DFT results

compound  symmetry  theory  bulk elastic modulus [GPa]  expt.
Sc₃GaAl₂N₆  P3̄m1, trigonal  PET-OMAD-S (machine-learned potential)  223  -
Sr2Mg3AsP7  Cm  PET-OMAD-S (machine-learned potential)  56  -
TiRhAl₅  P4/mmm, tetragonal  HSE06  125  -
Al₅Bi₃Se₃  Pmm2, orthorhombic  PBEsol  30  -
AgHg₂InS₄  Cm, monoclinic  PET-OMat-S (machine-learned potential)  48  -
Ti₃Fe₃Ir₃In₂Ga  Imm2, orthorhombic  MACE-MPA-0 (machine-learned potential)  162  -
SrSF  C2/m, monoclinic  LDA  61  -
Mg3NBi  Pm-3m  GAM  64  -
CdTiN₂  R3̄m, rhombohedral  MACE-MPA-0 (machine-learned potential)  191  -
W₃Rh₅  Amm2, orthorhombic  PBEsol  318  -
GaSbO4  C2/m  PBEsol  160  -
tungsten diboride  Pmmn, orthorhombic  PET-OMAD-S (machine-learned potential)  291  WB2 (P63/mmc): bulk modulus = 349 GPa (powder, ultrasonic)